First-principles data

With r2SCAN+rVV10, we obtain for PbAtI [Cm] a V/N of 44 A^3/atom. With mBEEF, we obtain for MgHf3N [Pm-3m] a V/N of 17 A^3/atom. Calculations on Zr2VB4 [Immm] with GGA-PBEsol yield a V/N of 11 A^3/atom. With LDA, we obtain for AlB2P3 [P3m1] (+1.5% uniaxial strain along [0001]) a V/N of 14 A^3/atom. With MACE-MPA-0 (machine-learned potential), we obtain for K2Bi2O5 [P1] a V/N of 21 A^3/atom. Calculations on NbAgCo3Ni [R3m] (+1.5% biaxial strain in the (0001) plane) with r²SCAN yield a V/N of 13 A^3/atom. In the lab, K2PtS2 (Immm) shows a volume of 23.82 Å³/atom (diffraction). With r²SCAN, we obtain for K2PtS2 [Cmc2_1] a V/N of 25 A^3/atom. Calculations on Ta3Nb3Cd3Ag [Amm2] with HSE yield a V/N of 19 A^3/atom. Calculations on AgGa2AsTe2 [I-4m2] with mBEEF yield a V/N of 28 A^3/atom. With GGA-PBEsol, we obtain for Ta2WTi2C5 [P3m1] a V/N of 11 A^3/atom. Experimentally, KC (C2/m) has a volume of 32.07 Å³/atom (diffraction). Calculations on KC [Immm] with WC yield a V/N of 26 A^3/atom. With MACE-MPA-0 (machine-learned potential), we obtain for Sc2AgGa [Fm-3m] a V/N of 20 A^3/atom. Calculations on Zr6NiGa2 [P-62m] (at 2 GPa) with r²SCAN yield a V/N of 20 A^3/atom. With MACE-MPA-0 (machine-learned potential), we obtain for Nb2Pd3 [Immm] a V/N of 16 A^3/atom. In the lab, unstrained Cd2SnO4 (Pbam) shows a volume of 12.51 Å³/atom (diffraction). With r2SCAN+SOC, we obtain for Cd2SnO4 [Pbam] (+1.2% biaxial strain in the (100) plane) a V/N of 13 A^3/atom. Calculations on YNi3Cu2 [P6/mmm] with GGA-PBEsol yield a V/N of 13 A^3/atom. Measurements on NO2 (P21/c) at ambient pressure find a volume of 13.54 Å³/atom (228 K, diffraction). With r2SCAN+D3(BJ), we obtain for NO2 [P-1] (at 4 GPa) a V/N of 11 A^3/atom. Calculations on ordered TaCuSiAs0.5P0.5 [P4mm] with PET-OMat-S (machine-learned potential) yield a V/N of 15 A^3/atom. With LAK, we obtain for TiV2Ru [F-43m] (at 3 GPa) a V/N of 14 A^3/atom. With GGA-PBEsol, we obtain for Zn3AsClI2 [Pm] a V/N of 28 A^3/atom. In the lab, SnCu (P63/mmc) shows a volume of 19.33 Å³/atom (diffraction). Calculations on SnCu [P6/mmm] with r2SCAN+rVV10 yield a V/N of 19 A^3/atom. With PET-MAD-S 1.6+D3(BJ) (machine-learned potential), we obtain for Sr3Al2O6 [I4/mmm] a V/N of 13 A^3/atom. When ScAlO3 (Pnma) is measured, the volume is 9.30 Å³/atom (diffraction). Calculations on ScAlO3 [R3c] with GGA-PBEsol yield a V/N of 10 A^3/atom. Calculations on Hg3SSe2 [P3m1] (-0.8% uniaxial strain along [11-20]) with Stillinger-Weber (force field) yield a V/N of 27 A^3/atom.